Calculated properties

[BLYP] Sc2Se2Te, nanosheet, biaxial strain ε∥ = -1.5% (remark: doubtful): electron affinity χ = 4.69 eV
[r2SCAN+rVV10] hexagonal CoGe [P6_3/mmc]: density of states within about 0.2 eV of the Fermi energy = 0.536 states/eV per atom, ⟨vF⟩ = 5.198 10⁵ m/s
[PBEsol] orthorhombic CNNbTa [Pmm2], +2% uniaxial deformation along [010]: density of states within about 0.2 eV of the Fermi energy = 0.547 states/eV per atom
[PBEsol] PdPt3 [Pm-3m]: formation energy = -0.03 eV atom⁻¹
[PBE+D3] Ca2As [I4/mmm]: calculated band gap = 0.00 eV
[PET-OMAD-S (machine-learned potential)] hexagonal AlHf4N3 [P6_3/mmc], (0001)-plane biaxial strain: +1%: V/N = 13.6 Å^3/atom
[rVV10] trigonal Mo2SeTe7W2 [P3m1] (remark: doubtful: it includes the strain energy of another functional's geometry): formation energy = -0.07 eV atom⁻¹
[PBE] orthorhombic BaO6SrZr2 [Pmm2]: calculated direct band gap = 3.538 eV
[PBEsol] cubic CdNi3O4 [Pm-3m], -0.5% uniaxial deformation along [111]: V/N = 9.9 Å^3/atom
[PBE] tetragonal MnO6PbTi2 [P4/mmm] (remark: doubtful): reciprocal of the direction-averaged inverse hole effective mass = 1.669 m0
[revTPSS] monoclinic Ag2Ni3PdSn2 [Pm], (010)-plane biaxial strain: -0.75%: density of states within about 0.2 eV of the Fermi energy = 0.591 states/eV per atom
[MACE-MPA-0 (machine-learned potential)] In2AlBi3 [P3m1]: elastic stiffness constant C44 = 10.18 GPa
[PBEsol] tetragonal CoNiSi2Ta [I-4m2], at the lattice parameters of HfCoNiSi2: average nearest-neighbor distance ⟨dNN⟩ = 2.357 angstrom, mean distance between the tantalum site and the 16 closest atoms = 2.940 angstrom
[LDA] S2Sn, nanosheet: lattice parameter along the a axis = 3.619 angstrom, average nearest-neighbor distance ⟨dNN⟩ = 2.555 angstrom, geometric thickness (center to center of the outermost atoms) = 2.940 angstrom
[HSE06@PBE] cubic AlSb, ε_biax = +3% in the (001) plane, all other strains zero: calculated band gap = 1.53 eV; vs experiment: unstrained AlSb (F-43m): band gap = 1.58 eV (indirect)
[PBE] tetragonal HfO2: V/N = 11.2 Å^3/atom; vs experiment: HfO2 (P21/c): volume = 11.53 Å³/atom (diffraction)
[SevenNet-l3i5 (machine-learned potential)] cubic Cl6CsRbSn [F-43m] (remark: without LO-TO splitting): top zone-centre optical mode = 274 1/cm
[PBEsol] orthorhombic GeMgO4Zn [Imma]: calculated band gap = 1.81 eV
[PBE] orthorhombic CO3Sr [Pnma]: calculated band gap = 4.68 eV
[PBE] rhombohedral AgIn2 [R3m], pressure: 1.5 GPa: V/N = 23.0 Å^3/atom; vs experiment: AgIn2 (I4/mcm) at ambient pressure: volume = 22.17 Å³/atom (diffraction)
[PBE+D3(BJ)] hexagonal NbS4W [P-6m2], pressure: 1 GPa: density of states within about 0.2 eV of the Fermi energy = 0.422 states/eV per atom
[PBE] orthorhombic CCaCr2Ge [Cmcm]: formation energy = -0.05 eV atom⁻¹
[PBEsol] orthorhombic C4Nb3Ta [Pmmm]: density of states within about 0.2 eV of the Fermi energy = 0.340 states/eV per atom
[MACE-MPA-0 (machine-learned potential)] rhombohedral N2SrZr [R-3m]: formation energy = -1.34 eV atom⁻¹